Calculated properties

When Co₃Ni₂Pt in C2/m is calculated with DFT (r2SCAN), the compression modulus is 222 GPa.

When BaC2O2N2 in R-3c is calculated with DFT (r2SCAN), the compression modulus is 50 GPa.

We ran DFT-PBEsol on AcSi2 in P6/mmm and found that its compression modulus is 77 GPa.

When RuSi in Pnma is calculated with DFT (r2SCAN), the compression modulus is 238 GPa.

When ordered Ga₀.₅Al₀.₅O in Pna2₁ is calculated with DFT (r2SCAN), the compression modulus is 55 GPa.

When NdMnTi₂O₆ in P4₂/nmc is calculated with DFT (r2SCAN), the compression modulus is 207 GPa.

When Mn2SbAs in P-6m2 is calculated with DFT (r2SCAN), the compression modulus is 57 GPa.

We ran DFT (r2SCAN) on C15 TiFe₂ and found that its compression modulus is 145 GPa. In the lab, TiFe2 (P63/mmc) shows a bulk modulus of 193 GPa (powder, energy-dispersive XRD in diamond anvil cell).

We ran r2SCAN+rVV10 on CdSiP₂ in I-42d and found that its compression modulus is 86 GPa. In the lab, it shows a bulk modulus of 97 GPa (chalcopyrite).

When Cu3S2 in R32 is calculated with DFT (r2SCAN), the compression modulus is 88 GPa.

We ran DFT (r2SCAN) on orthorhombic MnP and found that its compression modulus is 107 GPa. Experiment gives it a bulk modulus of 116 GPa (MnP-type orthorhombic, high-pressure diffraction).

We ran DFT (r2SCAN) on LuV₃₁C₃₁H in C2/m and found that its compression modulus is 294 GPa.

When MnNi₂Pt₃ in Cmmm is calculated with DFT (r2SCAN), the compression modulus is 215 GPa.

When Y₆In₂HfN₉ in P-31m is calculated with DFT (r2SCAN), the compression modulus is 181 GPa.

We ran DFT (r2SCAN) on TiMnAl in P4122 and found that its compression modulus is 97 GPa.

We ran r2SCAN+U on Ba₆Mg₂CrTaMo₂O₁₈ in Immm and found that its compression modulus is 142 GPa.

When NaSc6Hf7N14 in R-3 is calculated with DFT (r2SCAN), the compression modulus is 230 GPa.

We ran r2SCAN+U on Co2VF6 in P42/mnm and found that its compression modulus is 113 GPa.

We ran DFT (r2SCAN) on Dy₃YSe₆ in R-3 and found that its compression modulus is 60 GPa.

When Be2Ga2V6O20·H2O in P1 is calculated with DFT (r2SCAN), the compression modulus is 12 GPa.

We ran DFT-PBEsol on Ti₈Mo₃Ge₄C₉ in R-3m and found that its compression modulus is 214 GPa.

We ran r2SCAN+rVV10 on CsTb₅S₈ in C2/m and found that its compression modulus is 44 GPa.

When LiGdHg₂₂Cd₈S₃₂ in P-42m is calculated with r2SCAN+rVV10, the compression modulus is 59 GPa.

When La3GdNi4 in P3m1 is calculated with DFT (r2SCAN), the compression modulus is 42 GPa.